First-principles data

crystal; symmetry; system; functional; V/N [Å3/atom]; experiment
La1 O14 P2 Sb3; R-3m; -; r2SCAN+rVV10; 14.3; -
HgTiO3; R-3c; -; r2SCAN+U; 11.4; -
As1 Au1 Cs2 Mg1; P4/nmm; -; r2SCAN meta-GGA; 36.3; -
Al1 Ba3 H1 O4; Pnma; -; r2SCAN+rVV10; 17.0; volume 17.20 Å³/atom (293 K, diffraction)
Ba1 Cu2 O5 V1; P212121; -; r2SCAN meta-GGA; 14.3; -
Tb2Se3; Fddd; -; r2SCAN+rVV10; 28.9; -
silver phosphate; P-43n; -; r2SCAN meta-GGA; 13.6; volume 13.68 Å³/atom (diffraction)
Bi2 O4 Te1 Th1; P4/mmm; -; r2SCAN+rVV10; 18.1; -
Sc1 Si1 Te3; R-3; -; HSE06+D3; 28.2; -
La6 O30 W7; R-3; -; r2SCAN+U; 13.2; -
CsMgSiTe3; Pbcn; -; r2SCAN+rVV10; 37.0; -
Al6 La4 O15; C2/c; -; HSE06 hybrid DFT; 13.6; -
Th3Sc3Zr4Pt7Au3Pb7Sn3; R3m; -; r2SCAN+rVV10; 23.6; -
HgSn9Se18; R3m; -; r2SCAN+rVV10; 27.3; -
Ag1 Sc1 Te6 Ti1 Zr1; P312; -; r2SCAN meta-GGA; 29.2; -
Os1 Sc2 Si2; P4/mbm; -; r2SCAN meta-GGA; 16.4; -
Au1 In1 Pd1 Yb1; F-43m; -; DFT (PBEsol); 19.4; -
K6Sc3Sb7Se18; P-31m; no spin; r2SCAN+rVV10; 27.6; -
Cs2 O3 Sn2; I213; -; r2SCAN+rVV10; 25.3; Cs2 O3 Sn2 (Pnma): volume 26.63 Å³/atom (diffraction)
Al2 As3 Cu1 Ge1 Se2 Zn1; C222; -; r2SCAN meta-GGA; 22.2; -
Li2 Mg2 Te3; Cmcm; -; r2SCAN meta-GGA; 31.1; -
Al1 Ga4 N5; I-4m2; -; r2SCAN+rVV10; 11.1; -
Ge6 La6 S22 V5; P-1; -; r2SCAN+rVV10; 21.0; -
Bi4 Ca2 Na2 Se2 Y3; R-3m; non-spin-polarized; r2SCAN+rVV10; 29.6; -